GFN1-xTB (tight binding) run on Pd in Fm-3m finished: average volume per atom = 15.8 Å³/atom [measured: volume 14.75 Å³/atom (diffraction)]
GGA-PBEsol run on ordered Al0.75Ga0.25Te in #97, under 6 GPa finished: average volume per atom = 22.9 Å³/atom
r2SCAN+rVV10 run on WPCl in #187, under 1 GPa finished: density of states N(E) averaged over approximately E_F ± 0.2 eV = 0.595 states/eV per atom
MACE-MPA-0 (machine-learned potential) run on vacancy-ordered double perovskite Rb2SnCl6 in Fm-3m finished: average volume per atom = 31.5 Å³/atom [measured: volume 28.94 Å³/atom (diffraction)]
GGA-PBE run on Sr2Zr2As3Cl3 in #38 (remark: doubtful) finished: density of states N(E) averaged over approximately E_F ± 0.2 eV = 0.138 states/eV per atom
GGA-PBE run on SnHfSi2O8 in #156 finished: hole conductivity effective mass (directional harmonic mean) = 2.114 m_e
GGA-PBEsol run on AlGa3O6 in R3, +1.6% biaxial strain in the (10-10) plane, other dimensions held (remark: doubtful) finished: hole conductivity effective mass (directional harmonic mean) = 1.409 m_e
EAM (force field) run on Fe2Pt3Ni3 in #115 finished: Hill-averaged shear modulus G_H = 53.05 GPa, Young's modulus (Voigt–Reuss–Hill average) = 145.9 GPa, C11 = 229.9 GPa, C12 = 178.4 GPa, C13 = 177.4 GPa, C33 = 230.1 GPa
GGA-PBE run on Sn in Imma, -4.5% biaxial strain in the (001) plane (remark: doubtful) finished: strain energy = 41.85 meV per atom
r²SCAN run on L12 NbRh3 (remark: without LO-TO splitting) finished: highest phonon wavenumber at q = 0 (without LO–TO splitting) = 218 cm-1
rev-vdW-DF2 run on HfTiSe2Te2 in P3m1 finished: average volume per atom = 26.5 Å³/atom
GGA-PBEsol run on Ca2ZnN2 in #139 finished: incompressibility = 88 GPa
Stillinger-Weber (force field) run on HgCd3S3Se in #156 finished: average volume per atom = 25.6 Å³/atom
GGA-PBE run on Ga6PAs2Sb3 in #6, uniaxial strain ∥ [001]: +1.5%, transverse dimensions constant finished: mean nearest-neighbour (NN) spacing = 2.525 angstrom, shortest As nearest-neighbour distance = 2.493 angstrom, maximum first-shell As–neighbour separation r_max = 2.543 angstrom
GGA-PBEsol run on Al2GaN3 in P3m1 finished: hole conductivity effective mass (directional harmonic mean) = 0.712 m_e
GGA-PBE run on ZnMn5Ir2 in Amm2 (remark: doubtful) finished: density of states N(E) averaged over approximately E_F ± 0.2 eV = 1.018 states/eV per atom, spin polarization near the Fermi level = -23.01 %, largest on-site spin moment = 2.864 Bohr magnetons
MACE-MPA-0 (machine-learned potential) run on NaIn3 in Pm-3m finished: average volume per atom = 26.2 Å³/atom
LDA run on Mn2FePtNi12 in #47 finished: density of states N(E) averaged over approximately E_F ± 0.4 eV = 1.197 states/eV per atom, spin polarization near the Fermi level = -19.85 %, largest on-site spin moment = 2.980 Bohr magnetons
GFN1-xTB (tight binding) run on fluorite-type nickel disilicide finished: C11 = 96.55 GPa, C12 = 97.38 GPa, C44 = 18.53 GPa
GGA-PBE run on Ta4WZr2C7 in #8 finished: calculated bandgap = 0.00 eV
optB88-vdW run on SnSSe, freestanding sheet, +2.4% uniaxial strain along the shortest lattice vector, other dimensions fixed finished: hole conductivity effective mass (directional harmonic mean) = 0.403 m_e, strain energy = 4.486 meV per atom, uniaxial stress (tension positive) = 1.372 N/m
PET-OMat-S (machine-learned potential) run on ordered InTe0.5S0.5 in #166 finished: Hill-averaged shear modulus G_H = 12.73 GPa, Young's modulus (Voigt–Reuss–Hill average) = 35.00 GPa, C11 = 68.73 GPa, C12 = 42.48 GPa, C13 = 36.99 GPa, C33 = 54.29 GPa
GFN1-xTB (tight binding) run on TiVN2 in #25, biaxial ε_∥ = +1%, (010) plane finished: strain energy = 2.228 meV per atom, mean in-plane normal stress in the tension-positive convention = 3.649 GPa
GGA-PBE run on LiAlO2 in P63/mmc finished: average volume per atom = 10.0 Å³/atom [measured: LiAlO2 (P41212): volume 10.52 Å³/atom (diffraction)]